First-principles data

We ran DFT-PBEsol on LaRh₃ (space group R3̄m, No. 166) (uniaxial [112̄0] strain of +1%) and found that its average volume per atom is 17.6 Å3/atom. As measured, unstrained LaRh3 (R-3m) has a volume of 18.06 Å³/atom (diffraction).
When Sr2AlNbO6 (space group P4/mmm) is calculated with SevenNet-l3i5 (machine-learned potential), the single-crystal elastic constant C44 is 96.30 GPa.
When a sheet of Sb2Se3 is calculated with HSE06@PBE, the ionisation energy is 5.63 eV.
When Cd₂AsI (space group P3m1, No. 156) is calculated with PBE+D3(BJ), the enthalpy of formation is -0.27 eV atom⁻¹.
We ran SevenNet-0+D3(BJ) (machine-learned potential) on BiSb₃Te₆ (space group R3m, No. 160) (-0.5% (0001) biaxial strain) and found that its E(ε) − E(0) is 0.233 meV/atom and its half-trace of the in-plane stress tensor (compression negative) is -0.241 GPa.
We ran DFT (r2SCAN) on YAlO3 (space group Imma) (-1.5% uniaxial strain along [100]) (remark: doubtful) and found that its hole conductivity effective mass (directional harmonic mean) is 0.983 m_0.
We ran RPBE on ScBiFe₂O₆ (space group R3, No. 146) (ferromagnetic order) and found that its theoretical band-gap energy is 0.24 eV.
When In₂Ga₂NAs₃ (space group R3m, No. 160) is calculated with PET-OMat-S (machine-learned potential), the average volume per atom is 23.1 Å3/atom.